DFT results

Al2InNP2 (Imm2, No. 44)
functional: HISS
computed widest gap near the Fermi level: 2.210 eV
computed gap between filled and empty levels: 2.210 eV

rhombohedral BN, neutral He interstitial, 50-atom cell
functional: GW (G₀W₀@r²SCAN)
computed widest gap near the Fermi level: 5.763 eV
computed gap between filled and empty levels: 5.763 eV
measured: undoped BN (3-layer polytype, R3m): optical gap = 5.95 eV (8 K, micro-photoluminescence)

Co7Ti4Ge6 (Im-3m, No. 229), Nb-for-Ti substitution, 1 in 8
functional: DFT-r2SCAN
lattice constant a: 7.602 Å
mean distance from the doped site to its 12 nearest neighbours: 2.725 Å
change in volume per atom: 0.439 %

ordered CoSi1.5Ge0.5 (Pn-3m, No. 224)
functional: DFT-PBEsol
density of states within about 0.4 eV of the Fermi level: 0.351 states/eV per atom
highest zone-centre vibration of the computed cell: 360.4 cm⁻¹
energy of mixing from CoSi2 and CoGe2 in the Fm-3m structure: 33.67 meV/atom

HfRuFeGa (F-43m), (110) surface, 8.6 Å film
functional: SOGGA
work function: 4.44 eV

AlCu3Te4 (P-43m, No. 215), Sn-for-Al substitution, 1 in 4
functional: r²SCAN+rVV10
density of states within about 0.4 eV of the Fermi level: 0.448 states/eV per atom

RhCo4 (R-3m)
functional: DFT-PBEsol
elastic constant C13: 127.3 GPa
elastic constant C33: 452.3 GPa
elastic constant C44: 100.3 GPa
largest spin moment on one atom: 1.778 μB
Poisson's ratio (Hill average): 0.287
longitudinal speed of sound in a polycrystal: 6.282 km/s

LuFrS2(11-20) surface (P63/mmc, No. 194), 4.0 Å film
functional: HSE12
remark: doubtful: it includes the strain energy of another functional's geometry
surface energy: 0.30 J/m2

Al3InPAs3 (Pmm2, No. 25), Zn-for-In substitution, 1 in 4
functional: vdW-DF-C09
remark: doubtful: it includes the strain energy of another functional's geometry
substitution energy: 0.59 eV

Mn3Pd7 (C2/m), (100) surface, 13.6 Å film
functional: DFT-PBEsol
remark: not the ground state
density of states within about 0.2 eV of the Fermi level: 0.825 states/eV per atom
spin polarisation near the Fermi level: -2.54 %
largest spin moment on one atom: 4.129 μB

Mo2Ta2S7Te (P3m1, No. 156), neutral S vacancy (site 7 of 7), 36-atom cell
functional: r²SCAN+D3(BJ)
density of states within about 0.4 eV of the Fermi level: 0.328 states/eV per atom

Zn5PdPt4 (P4/mmm, No. 123)
functional: DFT-PBEsol
remark: without LO-TO splitting
highest zone-center phonon frequency: 220 cm-1

AlFeMnMo(110) surface (F-43m, No. 216), 8.2 Å film
functional: DFT-PBEsol
mean distance to the nearest neighbour: 2.457 Å
distance between the film's outermost nuclei: 6.520 Å
shortest distance between two atoms: 2.414 Å

Al2InPd8 (C2/m, No. 12)
functional: PET-OMat-S (machine-learned potential)
remark: without LO-TO splitting
highest zone-center phonon frequency: 300 cm-1

rutile SnO2(101) surface, 8.0 Å film
functional: DFT-HSE06
surface energy: 1.64 J/m2

Ba3Au4 (R-3), neutral Au vacancy (site 2 of 3), 28-atom cell
functional: DFT-HSE06
density of states within about 0.4 eV of the Fermi level: 0.542 states/eV per atom

ordered Ta0.5Nb0.5C(101) surface (I41/amd, No. 141), 11.9 Å film
functional: DFT-PBEsol
density of states within about 0.2 eV of the Fermi level: 0.318 states/eV per atom

Cu3Au-type Ni3Pt, Na-for-Ni substitution, 1 in 24
functional: r²SCAN+rVV10
remark: doubtful: it includes the strain energy of another functional's geometry
substitution energy: 1.52 eV

CuScMg2(100) surface (I4/mmm, No. 139), 8.9 Å film
functional: DFT-HSE06
remark: doubtful: it includes the strain energy of another functional's geometry
surface energy: 1.07 J/m2

Sn3AuNi(110) surface (P21/c, No. 14), 9.2 Å film
functional: DFT-HSE06
computed band gap: 0.00 eV

YZnGa5 (P4/mmm), neutral Y interstitial, 28-atom cell
functional: DFT (LDA)
density of states within about 0.4 eV of the Fermi level: 0.343 states/eV per atom

RhCr2N (P-6m2, No. 187), neutral antisite Cr on the Rh sublattice, 36-atom cell, from the pure elements
functional: r²SCAN+rVV10
formation energy: 0.65 eV

AgPdRb2F6 (I4/mmm, No. 139), neutral Rb vacancy, 30-atom cell
functional: DFT-PBEsol
mean outward shift of the defect site's first shell of neighbours: 0.066 Å
largest shift of a host atom: 0.119 Å

PtRb4As2 (R-3m, No. 166)
functional: PET-OMat-S (machine-learned potential)
elastic constant C44: 4.47 GPa
Poisson's ratio (Hill average): 0.308
longitudinal speed of sound in a polycrystal: 2.358 km/s
transverse speed of sound in a polycrystal: 1.241 km/s
elastic Debye temperature: 119.5 K

Ru3Ta2La(110) surface (P4/mmm, No. 123), 6.6 Å film
functional: r²SCAN+SOC
density of states within about 0.2 eV of the Fermi level: 1.085 states/eV per atom

ZnMgCaBa (F-43m, No. 216), neutral Zn vacancy, 32-atom cell
functional: DFT-r2SCAN
mean outward shift of the defect site's first shell of neighbours: 0.059 Å
largest shift of a host atom: 0.110 Å

FrHPo (Amm2, No. 38)
functional: DFT-PBEsol
volume: 37.0 Å³/atom

Al2ZnLa4(10-11) surface (R-3m, No. 166), 4.5 Å film
functional: DFT-r2SCAN
surface energy: 0.94 J/m2

ordered Mg0.5Zn1.5Y (P-3m1, No. 164), La-for-Y substitution (site 3 of 3), 1 in 12
functional: DFT-PBEsol
substitution energy: 0.25 eV

SnLa2Se5 (Pbam, No. 55)
functional: DFT-HSE06
density of states within about 0.4 eV of the Fermi level: 0.094 states/eV per atom

Al8AgY2 (P4/mmm, No. 123), neutral Al vacancy (site 1 of 3), 33-atom cell, from the pure elements
functional: DFT-PBEsol
formation energy: 1.24 eV

ordered CdS0.5Se0.5(100) surface (Pmmn, No. 59), 5.8 Å film
functional: DFT (LDA)
density of states within about 0.2 eV of the Fermi level: 0.395 states/eV per atom